SiSn (F-43m) by PET-OMAD-S (machine-learned potential) => volume 26.9 Å³/atom
chalcopyrite Ga<sub>2</sub>PAs (#122) by SevenNet-l3i5 (machine-learned potential) => volume 22.1 Å³/atom
antifluorite magnesium germanide by DFT (PBE) => volume 22.1 Å³/atom
lead tin sulfide (Pb<sub>3</sub>Sn<sub>2</sub>S<sub>5</sub>) (#12) by PET-OMat-S (machine-learned potential) => volume 26.2 Å³/atom
Ga<sub>2</sub>AlAs<sub>2</sub>Sb (#1) by AM05 => volume 25.1 Å³/atom
K2NiF4-type CrSr<sub>2</sub>O<sub>4</sub> by r2SCAN meta-GGA => volume 12.9 Å³/atom; vs experiment: CrSr2O4 (Pna21): volume 14.80 Å³/atom (diffraction)
B4 zinc oxide by DFT-LDA => volume 11.5 Å³/atom; vs experiment: volume 11.90 Å³/atom (293 K, diffraction)
scandium oxide (#167) by DFT (PBEsol) => volume 11.6 Å³/atom; vs experiment: Sc2O3 (Ia-3): volume 11.96 Å³/atom (diffraction)
zinc tin antimonide (#115) by MACE-MPA-0 (machine-learned potential) (remark: doubtful: it relaxed to a cell whose proportions differ from the given one's by over 8%) => volume 29.4 Å³/atom
SnPbSi2Ge4 (Fmm2) by GFN1-xTB (tight binding) => volume 26.6 Å³/atom
Sn<sub>2</sub>S<sub>3</sub>Se (#26) by PET-MAD-S 1.6+D3(BJ) (machine-learned potential) => volume 23.8 Å³/atom
B3 magnesium selenide by PET-OMAD-S (machine-learned potential) => volume 26.2 Å³/atom
Hf2ZrTi2S10 (C2) by PBE+D3(BJ) => volume 20.2 Å³/atom
gallium aluminum phosphide (GaAlP<sub>2</sub>) (#115) by r2SCAN meta-GGA => volume 20.4 Å³/atom
GeSn<sub>5</sub>N<sub>8</sub> (#6) by MACE-MPA-0 (machine-learned potential) => volume 16.3 Å³/atom
cobalt nickel silicide (CoNi<sub>2</sub>Si<sub>6</sub>) (#139) by DFT (PBEsol) => volume 12.7 Å³/atom
zinc cadmium telluride (ZnCd<sub>3</sub>Te<sub>4</sub>) (#215) by DFT (PBEsol) => volume 32.3 Å³/atom
Hg<sub>2</sub>Cd<sub>2</sub>S<sub>3</sub>Se (#156) by CHGNet 0.3.0 (machine-learned potential) => volume 27.5 Å³/atom
bismuth iron nickel sulfide (Bi<sub>3</sub>FeNi<sub>2</sub>S<sub>8</sub>) (#166) by DFT (PBE) (remark: doubtful) => volume 21.7 Å³/atom
rock salt cesium hydride by SevenNet-0+D3(BJ) (machine-learned potential) => volume 31.1 Å³/atom; vs experiment: volume 32.40 Å³/atom (diffraction)
Ge2Si5C (I-4) by DFT (PBE) => volume 18.0 Å³/atom
silver thallium tin phosphide (AgTlSn<sub>2</sub>P<sub>4</sub>) (#5) by PET-OMat-S (machine-learned potential) => volume 26.2 Å³/atom
zinc blende ZnSe by r2SCAN meta-GGA => volume 22.7 Å³/atom; vs experiment: volume 22.55 Å³/atom (diffraction)
Ga<sub>6</sub>AsSb<sub>5</sub> (#8) by PET-OMat-S (machine-learned potential) => volume 28.9 Å³/atom
AlGa<sub>3</sub>InBP<sub>6</sub> (#1) by MACE-MPA-0 (machine-learned potential) => volume 20.0 Å³/atom
cadmium mercury sulfide (Cd<sub>3</sub>HgS<sub>4</sub>) (#215) by Stillinger-Weber (force field) => volume 24.9 Å³/atom
tellurium-I by DFT (PBEsol) => volume 31.7 Å³/atom; vs experiment: volume 34.00 Å³/atom (diffraction)
ZrO2 (C2/m) by rigid-ion Morse (force field) => volume 15.1 Å³/atom; vs experiment: ZrO2 (P21/c): volume 11.70 Å³/atom (diffraction)
iron nickel boride (FeNi<sub>3</sub>B<sub>2</sub>) (#42) by PET-OMat-S (machine-learned potential) (remark: not the ground state) => volume 8.8 Å³/atom
Ag2Ni3Sn2 (C2/m) by PET-OMat-S (machine-learned potential) => volume 17.5 Å³/atom
yttrium copper arsenide (YCuAs<sub>2</sub>) (#129) by DFT (PBEsol) => volume 18.1 Å³/atom; vs experiment: volume 18.67 Å³/atom (293 K, diffraction)
indium gallium aluminum arsenide (In<sub>2</sub>Ga<sub>2</sub>AlAs<sub>5</sub>) (#8) by MACE-MPA-0 (machine-learned potential) => volume 25.9 Å³/atom